DFT results

Q: What does B3LYP give for RbTlZn2Sb2 in P-3m1?
A: The calculated largest gap near E_F is 1.366 eV and the calculated occupied-unoccupied gap is 1.366 eV.

Q: What does GW (G0W0@r2SCAN) give for Be2BO3F in R-3c?
A: The calculated largest gap near E_F is 9.230 eV and the calculated occupied-unoccupied gap is 9.230 eV.

When undoped LaNbO4 (monoclinic fergusonite, C2/c) is measured, the band gap is 4.35 eV (powder, UV-vis diffuse reflectance).
Task: estimate the HSE12s result for the point defect Gd_La in fergusonite lanthanum niobate (1 in 4).
Answer: calculated largest gap near E_F 5.378 eV, calculated occupied-unoccupied gap 5.378 eV, total spin moment per cell 7 Bohr magnetons and maximum local spin moment 6.966 Bohr magnetons

Measurements on Ag1 Cd2 Ga1 S4 (orthorhombic) find an optical gap of 2.15 eV (300 K, n-type).
Q: What does DFT-HSE06 give for Ag1 Cd2 Ga1 S4 in I-42m?
A: The calculated largest gap near E_F is 2.101 eV and the calculated occupied-unoccupied gap is 2.101 eV.

Measurements on P1 Se3 Sn1 (P21/c) find a band gap of 1.73 eV (single crystal).
Q: What does DFT-HSE06 give for P1 Se3 Sn1 in P21/c?
A: The calculated largest gap near E_F is 2.375 eV and the calculated occupied-unoccupied gap is 2.375 eV.

Task: estimate the DFT-HSE06 result for the neutral point defect Na_i in double perovskite Cs2NaSbCl6 in Fm-3m (30-atom cell).
Answer: calculated largest gap near E_F 1.875 eV, calculated occupied-unoccupied gap 1.690 eV, total spin moment per cell 1 Bohr magnetons and maximum local spin moment 0.377 Bohr magnetons

Q: What does DFT-HSE06 give for Sn substituting for Sc (site 4 of 4) in YSc4AlN6 in Pm (1 in 16)?
A: The calculated largest gap near E_F is 1.361 eV and the calculated occupied-unoccupied gap is 0.000 eV.

Q: What does HSE12s give for BiBO3 (bismuth orthoborate) in P21/c?
A: The calculated largest gap near E_F is 4.497 eV and the calculated occupied-unoccupied gap is 4.497 eV.

Q: What does PBEsol0 give for the neutral point defect V_Te (site 1 of 4) in Hg1 Se1 Te2 Zn2 in P1 (24-atom cell)?
A: The calculated largest gap near E_F is 1.607 eV and the calculated occupied-unoccupied gap is 1.607 eV.

Task: estimate the DFT-HSE06 result for In substituting for Ge in HfGeO4 in I41/amd (1 in 8).
Answer: calculated largest gap near E_F 5.400 eV, total spin moment per cell 1 Bohr magnetons and maximum local spin moment 0.163 Bohr magnetons

Task: estimate the DFT-HSE06 result for a neutral Ge vacancy (site 5 of 7) in Ge7S3Se4 in Cm (42-atom cell).
Answer: calculated largest gap near E_F 0.515 eV and calculated occupied-unoccupied gap 0.000 eV

Task: estimate the DFT-r2SCAN result for the point defect Cl_O (next to 2 Al and 1 As) in AlAsO4 (aluminum arsenate) in Cmmm (1 in 32).
Answer: calculated largest gap near E_F 1.550 eV and calculated occupied-unoccupied gap 0.000 eV

When undoped TiS3 (P21/m) is measured, the band gap is 1.3 eV.
Q: What does TPSSh give for Cr substituting for Ti in TiS3 in P21/m (1 in 8)?
A: The calculated largest gap near E_F is 0.914 eV, the calculated occupied-unoccupied gap is 0.914 eV, the total spin moment per cell is 2 Bohr magnetons and the maximum local spin moment is 2.416 Bohr magnetons.

Q: What does WC give for S substituting for As in K2Ca2PAs in P4mm (1 in 4)?
A: The calculated largest gap near E_F is 1.251 eV and the calculated occupied-unoccupied gap is 0.000 eV.

Q: What does LAK give for Al7P2As5 in Imm2?
A: The calculated largest gap near E_F is 2.043 eV and the calculated occupied-unoccupied gap is 2.043 eV.

In experiments on undoped Cu2ZnGeS4 (orthorhombic, Pmn21), the band gap is 2.2 eV.
Q: What does HISS give for Co substituting for Cu in wurtzite-stannite Cu2ZnGeS4 in Pmn21 (12.5% Co)?
A: The calculated largest gap near E_F is 1.956 eV, the calculated occupied-unoccupied gap is 1.956 eV, the total spin moment per cell is 2 Bohr magnetons and the maximum local spin moment is 1.863 Bohr magnetons.